DFT results

Task: estimate the DFT-r2SCAN result for SnCuSr (P6_3/mmc, #194).
Answer: ρ(300 K) 32.7 micro-ohm cm

Task: estimate the DFT-PBEsol result for NbTaVC3 (Imm2, #44).
Answer: frequency of the lowest Γ-point optical mode (negative values denote imaginary frequencies) 142.1 cm⁻¹

Q: What does DFT-HSE06 give for Ga2Ni2LaMg (C2/m, #12)?
A: The theoretical band gap Eg is 0.00 eV.

Q: What does DFT-r2SCAN give for YCsSe2 (P-3m1, #164)?
A: The frequency of the lowest Γ-point optical mode (negative values denote imaginary frequencies) is 47.19 cm⁻¹, the mean phonon thermal conductivity κph at a temperature of 300 K is 2.594 W/m-K, the κph(300 K) perpendicular to the c axis is 3.098 W/m-K, the κL along the c axis at room temperature is 1.586 W/m-K and the orientation-averaged phonon thermal conductivity at room temperature for isotopically pure material is 2.610 W/m-K.

Q: What does OFR2 give for GaInCu2Ti2 (P-6m2, #187) (with the lattice vectors of Ti2Pd2InGa)?
A: The DOS near EF (about ±0.2 eV) is 0.850 states/eV per atom.

Q: What does DFT-PBEsol give for LuAP (P2_1/m, #11)?
A: The formation energy is -3.36 eV/atom.

Q: What does rVV10 give for InRh4HfMg2 (P4/mmm, #123) (remark: doubtful: the average over energy may be far from the value at the Fermi level itself, and can even change the other way)?
A: The DOS near EF (about ±0.2 eV) is 0.228 states/eV per atom.

Task: estimate the DFT-r2SCAN result for ZnPd5As (P4/mmm) (on the lattice of MgPd5As).
Answer: DOS near EF (about ±0.2 eV) 0.374 states/eV per atom

Task: estimate the DFT-PBEsol result for zinc germanium arsenide (P-4m2, #115).
Answer: DOS near EF (about ±0.2 eV) 0.060 states/eV per atom and relative energy E_rel (reference: I-42d structure) 23.52 meV per atom

Task: estimate the PET-MAD-S 1.6 (machine-learned potential) result for Zn3CdSe3Te (R3m, #160) (with the lattice vectors of MgZn3Se3Te).
Answer: frequency of the lowest Γ-point optical mode (negative values denote imaginary frequencies) 31.18 cm⁻¹

Task: estimate the DFT-r2SCAN result for HfO2 (P42/nmc).
Answer: frequency of the lowest Γ-point optical mode (negative values denote imaginary frequencies) 69.00 cm⁻¹ and κL along the c axis at room temperature 3.676 W/m-K
Experiment gives HfO2 (phase not stated) a thermal conductivity of 1.1 W/(m K) (298 K).

Task: estimate the rVV10 result for TaPtSe3Te (Cm) (-1.2% biaxial strain in the (100) plane).
Answer: frequency of the lowest Γ-point optical mode (negative values denote imaginary frequencies) 66.90 cm⁻¹

Task: estimate the optB88-vdW result for InAl5P3Sb3 (P3m1).
Answer: theoretical band gap Eg 0.00 eV

Task: estimate the DFT-PBEsol result for NbTa2C2 (R-3m).
Answer: incompressibility 281 GPa

Q: What does DFT-HSE06 give for RhMo2 (I4/mmm, #139) (remark: doubtful: it includes the strain energy of another functional's geometry)?
A: The formation energy is -0.07 eV/atom.

Task: estimate the BLYP result for wolframite-type magnesium molybdate (under an applied pressure of 2 GPa).
Answer: cell volume per atom 11.5 Å³/atom
In experiments on MgMoO4 (C2/m) at ambient pressure, the volume is 13.23 Å³/atom (293 K, diffraction).